First-principles data

According to HSE06+D3(BJ), ZrSnS4 (P3m1, No. 156) (superlattice period 2 + 2) has a calculated energy gap of 1.84 eV.
According to vdW-DF3-opt2, α-plumbic oxide (Pbcn, No. 60) (+0.5% [100] uniaxial strain) has a calculated energy gap of 0.00 eV. Experimentally, unstrained PbO2 (β, P42/mnm) has an optical gap of 1.7 eV.
At the hybrid DFT (HSE06) level, ordered PbSe0.5Te0.5 (Pmc21, No. 26) shows a calculated energy gap of 1.39 eV. Experimentally, PbSe0.5Te0.5 (alloy, Fm-3m) has a band gap of 0.3 eV (300 K, optical gap).
At the AM05 level, Tl3NbS4 (I-43m, No. 217) shows a calculated energy gap of 2.43 eV. Measurements on Tl3NbS4 (I-43m) find a band gap of 2.58 eV.
According to vdW-DF, Ga4NPAs2 (Amm2, No. 38) has a calculated energy gap of 0.00 eV.
At the r²SCAN+D3(BJ)-ATM level, La2Si2O7 (C2/m) shows a calculated energy gap of 5.11 eV.
At the hybrid DFT (HSE06) level, InGaAl2O6 (R-3, No. 148) shows a calculated energy gap of 4.99 eV.
At the DFT (LDA) level, ZnIn2SnN4 (I-42m, No. 121) shows a calculated energy gap of 0.00 eV.
According to hybrid DFT (HSE06), BaSe3 (Cmcm) has a calculated energy gap of 1.07 eV. When BaSe3 (P-421m) is measured, the band gap is 1.6 eV (powder, optical absorption edge).
At the DFT-PBEsol level, Sb3AlNAs3 (Cm, No. 8) ((001)-plane biaxial strain: -3%) shows a calculated energy gap of 0.00 eV.
According to N12-SX, cubic Na3Sb (Fm-3m) has a calculated energy gap of 0.91 eV. In experiments on Na3Sb (hexagonal, Na3As type, P63/mmc), the band gap is 1.1 eV (n-type).
According to GW (G0W0 from HSE06), BaAg2SnS4 (I222) has a calculated energy gap of 1.80 eV. Experimentally, it has an optical gap of 1.77 eV (at room temperature, by diffuse reflectance, on a polycrystalline sample).
At the HSE06+D3(BJ) level, AlSiS (R-3m) (at 2 GPa) shows a calculated energy gap of 1.43 eV.
According to hybrid DFT (HSE06), beta-Sn (I41/amd) (-2.4% uniaxial strain along [100]) has a calculated energy gap of 0.00 eV. Experiment gives unstrained Sn (I41/amd) a band gap of 0 eV (a metal, no gap).
At the DFT-PBEsol level, V5Ru (Cmmm, No. 65) ((100)-plane biaxial strain: +1.5%) shows a calculated energy gap of 0.00 eV.
According to DD-r²SCANH, InGa4PAs4 (R3m) (at 1 GPa) has a calculated energy gap of 1.02 eV.
According to hybrid DFT (HSE06), Ba5Sb2OTe (P4/mmm, No. 123) (in the Ba5Sb2OSe lattice) has a calculated energy gap of 1.05 eV.
At the HISS+SOC level, ordered PtSi0.75Ge0.25 (Pm, No. 6) shows a calculated energy gap of 0.00 eV.
According to HISS+SOC, WMoRuNi (Pmm2, No. 25) has a calculated energy gap of 0.00 eV.
At the HISS level, OBr2 (I41/amd) shows a calculated energy gap of 2.41 eV.
At the DD-r²SCANH level, Al2Si2O7 (C2/m, No. 12) shows a calculated energy gap of 9.48 eV.
At the DFT-PBEsol level, Ru2Al3 (I4/mmm, No. 139) ((110)-plane biaxial strain: -4.5%) shows a calculated energy gap of 0.00 eV.
According to hybrid DFT (HSE06), Hf4Sn2Bi5Sb (Fmm2, No. 42) has a calculated energy gap of 0.00 eV.
According to DSH, CsRbSbF5 (Amm2, No. 38) ((100)-plane biaxial strain: +0.8%) has a calculated energy gap of 8.56 eV.
At the B1WC level, MgBi2F8 (C2/m) shows a calculated energy gap of 6.28 eV.
At the AM05 level, Hf2AlC MAX phase (P63/mmc) shows a calculated energy gap of 0.00 eV.
At the MN15-L level, Hg3ZnSe2Te2 (Amm2) (on the lattice of Cd3ZnSe2Te2) shows a calculated energy gap of 0.00 eV.
At the MS-B86bl level, Zr3Pt2 (P-3m1, No. 164) shows a calculated energy gap of 0.00 eV.
At the DFT (r2SCAN) level, Sc3MgGa2 (P4/mmm, No. 123) (in the Sc3ZnGa2 lattice) shows a calculated energy gap of 0.00 eV.
According to hybrid DFT (HSE06), SnBeSe2 (P63mc, No. 186) has a calculated energy gap of 0.47 eV.
At the hybrid DFT (HSE06) level, RhIr2Al4 (R-3m, No. 166) (in the RhCo2Al4 lattice) shows a calculated energy gap of 0.00 eV.
At the hybrid DFT (HSE06) level, Al3NPAs (P3m1) (-0.5% biaxial strain in the (11-20) plane) shows a calculated energy gap of 0.21 eV.